Calculated properties

[DFT (PBEsol)] orthorhombic Al7P6As [Imm2], neutral P vacancy (site 1 of 3), 28-atom cell (remark: doubtful): net spin moment of the cell = 0.333 μB, largest spin moment on one atom = 0.031 μB
[DFT-LDA] hexagonal chromium heminitride: density of states within about 0.4 eV of the Fermi level = 1.052 states/eV per atom
[DFT (PBEsol)] ZrTi6N7 [R-3m]: density of states within about 0.4 eV of the Fermi level = 0.402 states/eV per atom
[r2SCAN meta-GGA] hexagonal Fe3As(10-10) [P63/mmc], 8.7 Å film: net magnetic moment = 2.09 μB per atom
[DFT (PBEsol)] CoPd4Ni3 [P3m1], (11-20) surface, 5.3 Å film: work function = 4.88 eV
[DFT-LDA] orthorhombic ordered Sn0.5Ge0.2Si0.3 [Imm2], neutral Sn antisite on the Ge site (site 2 of 2), 30-atom cell: density of states within about 0.4 eV of the Fermi level = 0.115 states/eV per atom
[DFT (PBEsol)] trigonal CrAlF6 [P-31c], Hg replacing Al, 1 in 6: net spin moment of the cell = 17 μB, largest spin moment on one atom = 2.311 μB
[r2SCAN meta-GGA] rhombohedral Ca3La2(11-20) [R-3m], 3.7 Å film: density of states within about 0.2 eV of the Fermi level = 1.707 states/eV per atom
[r²SCAN+SOC] Sc6AsS5 [C2/m]: volume = 18.2 Å³ per atom
[DFT (PBEsol)] cubic ordered Hf0.5Zr0.5Al2 [F-43m], neutral Hf vacancy, 24-atom cell, from the pure elements: formation energy = 2.79 eV
[r2SCAN meta-GGA] trigonal BeCdSSe [P3m1]: lattice constant a = 3.830 Å, lattice constant c = 6.621 Å
[HSE06 hybrid DFT] monoclinic ordered In0.625Ga0.125Al0.25As [Pm], neutral In vacancy (site 1 of 5), 32-atom cell (remark: doubtful: the run may have ended in a false, metastable or unconverged electronic or spin state): computed widest gap near the Fermi level = 0.665 eV, computed gap between filled and empty levels = 0.000 eV
[HSE06 hybrid DFT] RbIF, (101) slab, about 8 Å thick (on the ordered crystal's own axes), with Cs for the outermost Rb: computed band gap = 2.73 eV
[HSE06 hybrid DFT] KScSe2 [P-3m1], (10-10) surface, 13.6 Å film: electron affinity = 2.83 eV
[r2SCAN meta-GGA] AgGaO2 [I-42d]: volume = 13.6 Å³ per atom [lab value: AgGaO2 (Pna21): volume = 13.59 Å³/atom (293 K, diffraction)]
[DFT (PBEsol)] monoclinic Ag3I2ClBr6 [C2/m]: transverse speed of sound in a polycrystal = 0.945 km/s, elastic Debye temperature = 103.6 K
[HSE03+SOC] BaScAu [P4/nmm], (101) surface, 12.1 Å film (remark: doubtful: it includes the strain energy of another functional's geometry): surface energy = 0.77 J/m²
[HSE03] orthorhombic Sr2Pt4Zn3Ga [C222]: density of states within about 0.4 eV of the Fermi level = 0.294 states/eV per atom
[r²SCAN+D3(BJ)+SOC] hexagonal Ti3Pd3Ge2Si(10-10) [P-62m], 17.0 Å film (remark: doubtful: it includes the strain energy of another functional's geometry): surface energy = 2.53 J/m²
[r2SCAN meta-GGA] monoclinic CuCdGaS3(010) [Cm], 7.7 Å film: electron affinity = 3.81 eV
[r2SCAN meta-GGA] monoclinic Ba2Mn2As2O [C2/m]: largest spin moment on one atom = 3.820 μB
[r²SCAN+SOC] hexagonal WAl5 [P6322], Bi replacing Al (site 3 of 3), 1 in 30 (remark: doubtful: it includes the strain energy of another functional's geometry): substitution energy = 3.37 eV
[DFT (PBEsol)] triclinic RuAs3(001) [P-1], 3.9 Å film: surface energy = 1.00 J/m²
[rMS-RPBEl] MgCd3HgTe5 [Cm], (010) surface, 6.9 Å film: computed smallest direct gap = 1.705 eV
[mBEEF] orthorhombic Sr3Pd3GaSn2 [Amm2] (remark: doubtful): density of states within about 0.4 eV of the Fermi level = 0.424 states/eV per atom
[vdW-DF2] orthorhombic zinc(II) oxide (ZnO) [Pbca], (001) slab, 8.4 Å film: ionization potential = 6.38 eV [lab value: ZnO (P63mc): ionisation energy = 7.82 eV (photothreshold)]
[DFT-LDA] monoclinic Bi3PS3 [P21/m], neutral Bi antisite on the P site, 28-atom cell: computed widest gap near the Fermi level = 0.506 eV, computed gap between filled and empty levels = 0.506 eV
[DFT (PBEsol)] monoclinic Cd3HgZn2Se6 [Cm], neutral Cd vacancy (site 2 of 3), 36-atom cell (remark: doubtful): net spin moment of the cell = 0.366 μB, largest spin moment on one atom = 0.043 μB
[DFT-LDA] triclinic copper antimony disulphide (CuSbS2) [P-1], neutral Sb vacancy, 32-atom cell, from the pure elements (remark: doubtful: it includes the strain energy of another functional's geometry): formation energy = 1.46 eV
[r²SCAN+SOC] triclinic ordered In0.25Ga0.75P0.25Sb0.75(010) [P1], 10.7 Å film (remark: doubtful: it includes the strain energy of another functional's geometry): surface energy = 0.47 J/m²
[r2SCAN meta-GGA] La2Pd4ZnAl3 [C222], neutral Zn-on-Al antisite (4-fold site), 30-atom cell: density of states within about 0.4 eV of the Fermi level = 0.653 states/eV per atom
[r2SCAN meta-GGA] rhombohedral TiTa2Nb3C3 [R3], neutral Ta vacancy (site 2 of 2), 36-atom cell: mean outward shift of the defect site's first shell of neighbours = 0.070 Å, largest shift of a host atom = 0.094 Å